crystal & symmetry & case & observed & theory & remark & bulk resistivity at room temperature [μΩ-cm] \\
\hline
trigonal ZrNbN & P3m1 & at the lattice parameters of ZrWN & - & PBEsol & - & 32.8 \\
hexagonal HfTiN$_{2}$ & P-6m2 & - & - & PBEsol & - & 18.0 \\
C15 YNi$_{2}$ & - & - & YNi2 (F-43m): resistivity = 123.2 μΩ cm (polycrystal, 300 K) & PBEsol & - & 21.6 \\
orthorhombic ZrTi$_{3}$N$_{4}$ & Cmmm & - & - & PBEsol & - & 17.4 \\
hR3-CaSi$_{2}$ & - & +2.4% axial strain along [11-20] at fixed cross-section & unstrained CaSi2 (3-layer polytype, R-3m): resistivity = 33.2 μΩ cm (polycrystal, 273 K) & PBEsol & - & 33.6 \\
tetragonal ZrNbC$_{2}$ & P4/mmm & periodic 1/1 multilayer & Zr0.5Nb0.5C (alloy, Fm-3m): resistivity = 68 μΩ cm (before irradiation) & r2SCAN & - & 26.3 \\
γ-TiAl & - & +1.5% isotropic strain within the (001) plane & unstrained TiAl (phase not stated): resistivity = 48.5 μΩ cm (fused sample) & PBEsol & - & 19.8 \\
hcp Zn & P63/mmc & at 5 GPa & Zn (hexagonal, P63/mmc) at ambient pressure: resistivity = 6 μΩ cm (298 K) & r2SCAN & - & 4.9 \\
AlB2-type ScB$_{2}$ & P6/mmm & +1.6% biaxial strain parallel to (10-10), zero out-of-plane strain & unstrained ScB2 (P6/mmm): resistivity = 15 μΩ cm (295 K) & PBEsol & - & 8.8 \\
rock-salt TaC & Fm-3m & - & resistivity = 25 μΩ cm (298 K) & PBEsol & doubtful & 15.0 \\
cubic Ti$_{3}$AlB & Pm-3m & at the lattice parameters of Ti$_{3}$AlC & - & PBEsol & - & 48.6 \\
α-Ta$_{2}$C & P-3m1 & -1.2% isotropic strain within the (0001) plane & unstrained Ta2C (P-3m1): resistivity = 49 μΩ cm (293 K) & PBEsol & - & 14.3 \\
Ti$_{2}$AlC MAX phase & P6$_{3}$/mmc & +3% biaxial strain parallel to (0001), zero out-of-plane strain & unstrained Ti2AlC (P63/mmc): resistivity = 40 μΩ cm (ceramic) & PBEsol & - & 13.3 \\
cubic Cu & Fm-3m & +0.8% isotropic strain within the (001) plane & unstrained Cu (fcc, Fm-3m): resistivity = 1.69 μΩ cm (298 K) & PBEsol & - & 1.7 \\
B2 MgAu & - & - & - & r2SCAN & - & 5.9 \\
body-centered cubic Rb & - & 1.5 GPa & Rb (Im-3m) at ambient pressure: resistivity = 12.1 μΩ cm (293 K) & PBEsol & - & 5.3 \\
tetragonal NaAlSi & P4/nmm & - & resistivity = 1660 μΩ cm (tetragonal anti-PbFCl type, in the basal plane, 300 K, electrical transport) & r2SCAN & doubtful & 148.7 \\
hexagonal AuAg$_{2}$Pd & P-6m2 & - & - & PBEsol & - & 2.8 \\
rock-salt NbC & Fm-3m & -0.8% biaxial strain in the (111) plane & unstrained NbC (cubic, Fm-3m): resistivity = 51.1 μΩ cm & PBEsol & - & 16.9 \\
trigonal Zr$_{4}$Al$_{2}$CN & P-3m1 & at the lattice parameters of Ti$_{4}$Al$_{2}$CN & - & PBEsol & - & 28.1 \\
hexagonal WVN$_{2}$ & P-6m2 & - & - & PBEsol & - & 13.0 \\
cubic LiGa & Fd-3m & -2% isotropic strain within the (001) plane & - & PBEsol & doubtful & 37.2 \\
B2 IrAl & Pm-3m & at 8 GPa & - & PBEsol & - & 3.1 \\
rock-salt TiN & Fm-3m & - & resistivity = 25 μΩ cm (face-centred cubic, 298 K) & PBEsol & - & 14.2 \\
rock-salt ScSb & - & 6 GPa & - & PBEsol & - & 12.7 \\
tetragonal HfTiB$_{2}$ & P4/mmm & at the lattice parameters of HfTiC$_{2}$ & - & PBEsol & - & 7.6 \\
CuPt-type PtAg & - & - & - & PBEsol & - & 3.7 \\
C54 TiSi$_{2}$ & - & +2% biaxial strain parallel to (001), zero out-of-plane strain & unstrained TiSi2 (C54, Fddd): resistivity = 15 μΩ cm (approximate) & PBEsol & - & 12.8 \\
trigonal Pt$_{2}$Cu & P-3m1 & - & - & r2SCAN & - & 6.6 \\
tetragonal RuCuAl$_{2}$ & P4/mmm & - & - & r2SCAN & - & 8.7 \\
rhombohedral Sb & R-3m & +2% isotropic strain within the (10-10) plane & unstrained Sb (gray, R-3m): resistivity = 39 μΩ cm (298 K) & PBEsol & doubtful & 30.9 \\
hexagonal HfTi$_{2}$NbN$_{4}$ & P-6m2 & at the lattice parameters of HfZr$_{2}$NbN$_{4}$ & - & PBEsol & - & 69.1 \\